1. rhombohedral Li8HfO6 (R-3, no. 148): HSE calculated minimum direct band gap 7.42 eV
2. rhombohedral KNaB2O4 (R3, no. 146): HSE calculated minimum direct band gap 6.04 eV
3. SrZnO2 (Pnma): r²SCAN calculated minimum direct band gap 2.78 eV [expt.: SrZnO2 (Pnma): band gap = 3.95 eV (nanostructure, optical absorption edge)]
4. monoclinic B3N3H2 (Pm, no. 6): HSE06+D3 calculated minimum direct band gap 5.29 eV, D_calc 1.78 g cm⁻³
5. jeppeite (potassium hexatitanate): HSE calculated minimum direct band gap 4.61 eV, D_calc 3.59 g cm⁻³, energy above the convex hull of competing phases -17 meV atom⁻¹ [expt.: band gap = 3.5 eV (powder), density = 3.3 g/cm³ (single crystal, 298 K)]
6. orthorhombic Hg2ZnCl4 (Pnma, no. 62): HSE calculated minimum direct band gap 3.28 eV
7. orthorhombic K2NiAs2 (Cmcm, no. 63): HSE calculated minimum direct band gap 1.41 eV
8. monoclinic CuMnP2S6 (C2, no. 5): HSE calculated minimum direct band gap 1.14 eV
9. cubic Ra2LuSbO6 (Fm-3m, no. 225): HSE calculated minimum direct band gap 5.00 eV
10. orthorhombic Ga2AsSeCl (Pmn2_1, no. 31): HSE calculated minimum direct band gap 2.15 eV
11. Ti3O2S4 (C2/m): HSE calculated minimum direct band gap 1.15 eV
12. tetragonal KLiO (P4/nmm, no. 129): r2SCAN+rVV10 calculated minimum direct band gap 4.19 eV
13. hexagonal CsBr3Cl2 (P6_3/mmc, no. 194): r2SCAN+rVV10 calculated minimum direct band gap 1.42 eV
14. BaAg2Cu2S3 (Cmcm): HSE calculated minimum direct band gap 2.13 eV
15. monoclinic BiHg2BeF7 (Pc, no. 7): HSE calculated minimum direct band gap 4.17 eV, calculated band gap including spin-orbit coupling 3.99 eV, D_calc 6.69 g cm⁻³, energy above the convex hull of competing phases 39 meV atom⁻¹
16. tetragonal K2TiGeSe4 (I-42m, no. 121): r²SCAN calculated minimum direct band gap 1.91 eV
17. tetragonal CaBeSiO4 (I-4, no. 82): HSE calculated minimum direct band gap 7.66 eV
18. Tl2InCrI6 (R-3): HSE calculated minimum direct band gap 1.11 eV
19. cubic Na2PdH6 (Fm-3m, no. 225): HSE calculated minimum direct band gap 4.69 eV
20. tetragonal potassium tribromide (I4/mcm, no. 140): r2SCAN+rVV10 calculated minimum direct band gap 2.23 eV
21. tetragonal CeTh2O4Se2 (I4mm, no. 107): HSE calculated minimum direct band gap 0.87 eV
22. monoclinic caesium thorate (C2/m, no. 12): HSE calculated minimum direct band gap 4.42 eV
23. SrMgSn2O6 (C2/m): HSE calculated minimum direct band gap 4.82 eV, D_calc 4.94 g cm⁻³
24. monoclinic Tl2Hg3SeS3 (Cc, no. 9): r2SCAN+rVV10 calculated minimum direct band gap 1.90 eV
25. monoclinic CdSb2S3Br2 (C2/m, no. 12): HSE calculated minimum direct band gap 2.20 eV
26. orthorhombic niobium(V) oxynitride (Pmmn, no. 59): HSE calculated minimum direct band gap 1.95 eV [expt.: NbON (P21/c): band gap = 2.1 eV (film)]
27. monoclinic bismuth(III) bromide (C2/m, no. 12): HSE calculated minimum direct band gap 3.45 eV
28. rhombohedral LiHg3S3I (R3m, no. 160): HSE calculated minimum direct band gap 1.35 eV
29. LaTaO4 (Pbcm): HSE calculated minimum direct band gap 4.14 eV, calculated band gap including spin-orbit coupling 4.13 eV
30. antifluorite K2PtCl6 (Fm-3m): HSE calculated minimum direct band gap 3.06 eV
31. SrBeSiO4 (I-4): HSE calculated minimum direct band gap 6.87 eV
32. tetragonal NaBr2Cl (P4/mmm, no. 123): HSE calculated minimum direct band gap 2.44 eV